Calculated properties

Li3P [Fm-3m] by revPBE+D3(BJ)+SOC → V/N 11.2 Å3/atom [experimental value: Li3P (P63/mmc): volume 14.63 Å³/atom (167 K, diffraction)]